HSE06 gives Li₂Ba₂AsBi (space group P-6m2) a unit-cell parameter a of 4.803 Å, a lattice parameter c of 9.047 Å, a ρ_calc of 5.259 g/cc and a nearest-neighbor distance averaged over all atoms of 3.018 Å.

r2SCAN predicts that Nb₃GaN (space group Cmcm) (-1.6% biaxial strain in the (001) plane) has a unit-cell parameter a of 3.247 Å, a lattice parameter b of 10.39 Å, a lattice parameter c of 8.431 Å, a ρ_calc of 8.461 g/cc, a nearest-neighbor distance averaged over all atoms of 2.263 Å and a minimum first-shell distance around Nb of 2.158 Å.

r2SCAN predicts that HfSn₂SiO₈ (space group Pmmn) has a unit-cell parameter a of 6.543 Å, a lattice parameter b of 6.563 Å, a lattice parameter c of 6.167 Å, a ρ_calc of 7.173 g/cc and a nearest-neighbor distance averaged over all atoms of 1.905 Å.

r2SCAN predicts that Hf5ZrC2P2 (space group Amm2) (+1.5% biaxial strain in the (100) plane) has a unit-cell parameter a of 8.512 Å, a lattice parameter b of 3.470 Å, a lattice parameter c of 11.05 Å, a ρ_calc of 10.89 g/cc, a nearest-neighbor distance averaged over all atoms of 2.354 Å and a minimum first-shell distance around C of 2.232 Å.

r2SCAN gives Ga2AsSb (space group Fdd2) (I-42d order) a unit-cell parameter a of 8.352 Å, a lattice parameter b of 8.358 Å, a lattice parameter c of 11.75 Å, a ρ_calc of 5.444 g/cc and a nearest-neighbor distance averaged over all atoms of 2.513 Å.

PBEsol gives CsRbLi₂Te₂ (space group P4mm) a unit-cell parameter a of 4.940 Å, a lattice parameter c of 8.068 Å, a ρ_calc of 4.111 g/cc and a nearest-neighbor distance averaged over all atoms of 3.130 Å.

r2SCAN predicts that B27-TiB (+3% uniaxial strain along [100]) has a unit-cell parameter a of 6.287 Å, a lattice parameter b of 3.036 Å, a lattice parameter c of 4.526 Å, a ρ_calc of 4.512 g/cc, a nearest-neighbor distance averaged over all atoms of 2.087 Å and a minimum first-shell distance around B of 1.809 Å. In the lab, TiB (Pnma) shows a = 6.12, b = 3.06, c = 4.56 Å (diffraction, on the paper's own axes). In the lab, unstrained TiB (Pnma) shows a density of 4.56 g/cm³.

r2SCAN gives Ni₂Pd₄Cu₃Sn₃ (space group P3m1) (at 2 GPa) a unit-cell parameter a of 4.351 Å, a lattice parameter c of 10.68 Å, a ρ_calc of 10.34 g/cc, a nearest-neighbor distance averaged over all atoms of 2.575 Å, a minimum first-shell distance around Pd of 2.571 Å and a first-shell Pd bond distance (max.) of 3.254 Å.

r2SCAN gives La₄IrO₇ (space group C2/m) (-4.5% uniaxial strain along [010]) a unit-cell parameter a of 13.82 Å, a lattice parameter b of 3.770 Å, a lattice parameter c of 9.670 Å, a ρ_calc of 7.785 g/cc, a nearest-neighbor distance averaged over all atoms of 2.203 Å and a minimum first-shell distance around O of 1.885 Å.

HSE06 predicts that Si2Ge3 (space group R3m) (at 6 GPa) has a unit-cell parameter a of 3.860 Å, a lattice parameter c of 47.19 Å, a ρ_calc of 4.483 g/cc, a nearest-neighbor distance averaged over all atoms of 2.349 Å, a minimum first-shell distance around Ge of 2.353 Å and a first-shell Ge bond distance (max.) of 2.405 Å.

r2SCAN predicts that Nb₄VRh₅ (space group P4/mmm) (-1.5% biaxial strain in the (001) plane) has a unit-cell parameter a of 2.788 Å, a lattice parameter c of 19.23 Å, a ρ_calc of 10.41 g/cc, a nearest-neighbor distance averaged over all atoms of 2.725 Å, a minimum first-shell distance around V of 2.596 Å and a first-shell V bond distance (max.) of 2.788 Å.

PBEsol predicts that 36H-SiC (space group P3m1) has a unit-cell parameter a of 3.079 Å, a lattice parameter c of 90.64 Å, a ρ_calc of 3.221 g/cc, a nearest-neighbor distance averaged over all atoms of 1.885 Å, a minimum first-shell distance around Si of 1.884 Å and a first-shell Si bond distance (max.) of 1.894 Å. In the lab, it shows a = 3.078, c = 90.65 Å (diffraction). In the lab, SiC (α, P63mc) shows a density of 3.17 g/cm³ (ceramic, sintered with B and Al additions, about 99% dense).